Computed values

When Fe2AlB2 in P4/mbm is calculated with r2SCAN meta-GGA, the log moment slope with log volume is 0.61 and the hydrostatic bulk modulus is 254 GPa. In the lab, Fe2AlB2 (Cmmm) shows a bulk modulus of 162.4 GPa (298 K, mechanical resonance).
We ran r2SCAN meta-GGA on Y<sub>2</sub>FeCo<sub>2</sub> in Immm and found that its log moment slope with log volume is 0.94 and its hydrostatic bulk modulus is 92.4 GPa.
We ran r2SCAN meta-GGA on VCr<sub>2</sub> in Cmcm and found that its log moment slope with log volume is 2.93 and its hydrostatic bulk modulus is 115 GPa.
When TiMnRh<sub>6</sub> in P4/mmm is calculated with r2SCAN meta-GGA, the log moment slope with log volume is 0.66 and the hydrostatic bulk modulus is 232 GPa.
We ran r2SCAN meta-GGA on CaFe5As3 in P21/m and found that its log moment slope with log volume is 0.64 and its hydrostatic bulk modulus is 103 GPa.
We ran r2SCAN meta-GGA on MoMn<sub>2</sub> in P6<sub>3</sub>/mmc and found that its log moment slope with log volume is 2.34 and its hydrostatic bulk modulus is 103 GPa.
When CuMnSnSe<sub>4</sub> in Imma is calculated with r2SCAN meta-GGA, the log moment slope with log volume is 0.53 and the hydrostatic bulk modulus is 67.2 GPa.
When Mn2Co2Ir2AlSi in P-4m2 is calculated with r2SCAN meta-GGA, the log moment slope with log volume is 0.47 and the hydrostatic bulk modulus is 223 GPa.
We ran r2SCAN meta-GGA on TiFeGa in P-62m and found that its log moment slope with log volume is 1.50 and its hydrostatic bulk modulus is 125 GPa.
When Cr<sub>8</sub>N in P4<sub>2</sub>/mnm is calculated with r2SCAN meta-GGA, the log moment slope with log volume is 1.99 and the hydrostatic bulk modulus is 106 GPa.
We ran r2SCAN meta-GGA on V<sub>4</sub>Ni<sub>2</sub>N in Fd-3m and found that its log moment slope with log volume is 9.45 and its hydrostatic bulk modulus is 231 GPa.
We ran r2SCAN meta-GGA on LaTaSi in P4/nmm and found that its log moment slope with log volume is 1.07 and its hydrostatic bulk modulus is 69.5 GPa.